DFT results

Within r²SCAN, CePd4Al8 (I4/mmm) is found to have a formation energy of -0.73 eV per atom. Within a Pourbaix diagram (r²SCAN, with tabulated energies of ions and oxides), barium rhodium oxide (Ba7Rh2O11) (I4/mmm) (pH: 7) is found to have a Gibbs free energy relative to the stable Pourbaix phases at 1.23 V and pH 7 of 0.73 eV per atom, an atomic fraction lost to dissolution or gas evolution at pH 7 and 1.23 V (excluding O and H) of 78 % and a volume of oxygen-bearing solid decomposition products relative to the original volume at 1.23 V and pH 7 of 0.2. zinc aluminum sulfide (ZnAl2S4) (I4_1/a) was studied in r²SCAN, where its average volume per atom equals 25.6 Å^3/atom. Measurements on ZnAl2S4 (Fd-3m) find a volume of 17.88 Å³/atom (diffraction). Fe2 O6 Te1 (P2_1) was studied in r²SCAN+rVV10, where its average volume per atom equals 10.7 Å^3/atom. Experiment gives Fe2 O6 Te1 (P42/mnm) a volume of 10.69 Å³/atom (diffraction). Within r²SCAN+rVV10, BaAl2 (Fd-3m) is found to have a total magnetic moment per atom of 0.00 Bohr magnetons per atom. Ge2 P4 Sn1 (I-4) was studied in r²SCAN, where its total magnetic moment per atom equals 0.00 Bohr magnetons per atom. Within HSE06+D3, molybdenum technetium oxide (Mo2TcO8) (C2/m) is found to have a computed energy band gap of 2.41 eV. ordered K0.75Na0.25At (Pm-3m) was studied in r²SCAN, where its average volume per atom equals 45.7 Å^3/atom. strontium cobalt technetium oxide (Sr2CoTcO6) (C2/m) was studied in r²SCAN+U, where its ρ equals 5.82 g cm⁻³ and its energy relative to the most stable decomposition products equals -38 meV atom⁻¹. Within r²SCAN, Ti3Co4Ge3 (Imm2) is found to have an average volume per atom of 13.6 Å^3/atom. Br1 F1 Sn1 (Pnma) was studied in r²SCAN+rVV10, where its ρ equals 5.23 g cm⁻³, its energy relative to the most stable decomposition products equals 12 meV atom⁻¹ and its cohesive energy (E_coh) equals 3.59 eV per atom. Within r²SCAN, manganese nickel palladium arsenide (Mn2NiPdAs2) (P4/nmm) is found to have a ρ of 7.70 g cm⁻³, a cohesive energy (E_coh) of 3.89 eV per atom and a DOS at E_F of 0.322 per eV per atom. Within r²SCAN, tantalum molybdenum carbide (Ta3MoC4) (Pm-3m) is found to have a total magnetic moment per atom of 0.00 Bohr magnetons per atom. Ar1 Ca1 F6 Si1 (F-43m) was studied in GGA-PBE, where its total magnetic moment per atom equals 0.00 Bohr magnetons per atom. Within G0W0 from HSE06, C2 S1 Sr2 (P4/nmm) (start: HSE06) is found to have a lowest direct HSE06+G0W0 bandgap of 4.89 eV and a difference between the lowest direct and fundamental band gaps (E_dir − E_g) from G₀W₀ on top of HSE06 of 0.73 eV. Within r²SCAN+U, cesium silver manganese oxide (CsAgMnO3) (P2_1/m) is found to have a largest atom-resolved magnetic moment of 2.61 μ_B, a magnetisation μ_0M of 0.00 T and a FM stabilisation energy against the most favourable competing order of -64 meV per magnetic atom.